PBEsol run on Sr2P2O7 (space group C2/m) finished: volume = 15 Å³ per atom; vs expt.: Sr2P2O7 (Pna21): volume 14.42 Å³/atom (diffraction)
r²SCAN+D3(BJ)-ATM run on Ag6Al6Ca (space group C2/m) finished: density of states within about 0.4 eV of the Fermi level = 0.269 states/eV per atom
r²SCAN run on O5Ti4 (space group I4/m), (001) surface plane, 6.2 Å thick finished: surface energy = 1.3 J/m²
PET-OMAD-S (machine-learned potential) run on BCaPt3 (space group P-6m2), substitutional Ga impurity at the B site, substitution level 1/6 finished: substitution energy = 0.0 eV
HISS run on BaAgSi (space group Immm) finished: density of states within about 0.2 eV of the Fermi level = 0.474 states/eV per atom
HSE06+D3(BJ) run on AsCuSe2 (space group Pnma), substitutional Mn impurity at the Cu site, doped with 12.5% manganese (remark: doubtful: the moment doesn't fit the electron count, so bands are partly filled on this k-mesh) finished: calculated widest gap near the Fermi level = 0.533 eV, calculated gap between filled and empty levels = 0.000 eV, net spin moment of the cell = 5.5 μB, largest spin moment on one atom = 4.431 μB
PET-OMat-S (machine-learned potential) run on C2CaFeMn (space group Fdd2) finished: formation energy = -0.2 eV per atom
HSE06 run on Co4NiSi5 (space group P4/m), neutral Si on the Co site, calculated in a cell of 30 atoms finished: density of states within about 0.4 eV of the Fermi level = 0.225 states/eV per atom, spin polarisation near the Fermi level = -13.24 %, largest spin moment on one atom = 0.977 μB
r²SCAN run on KRhTe2 (space group R3m), (11-20) surface plane, 4.1 Å thick finished: surface energy = 0.5 J/m²
r²SCAN run on CaCsF2H (space group P4/mmm) finished: lattice constant a = 4.523 Å, lattice constant c = 4.560 Å
HISS+SOC run on TlHCl2 (space group P21/m), sheet, 2 layers finished: electron affinity = 3.4 eV
r²SCAN run on CaSc2O4 (space group Cmcm), Y substituting for Ca, 1 in 6 finished: lattice constant a = 3.110 Å, lattice constant b = 10.27 Å, lattice constant c = 10.34 Å, mean distance from the doped site to its 6 nearest neighbours = 2.338 Å, change in volume per atom = -0.316 %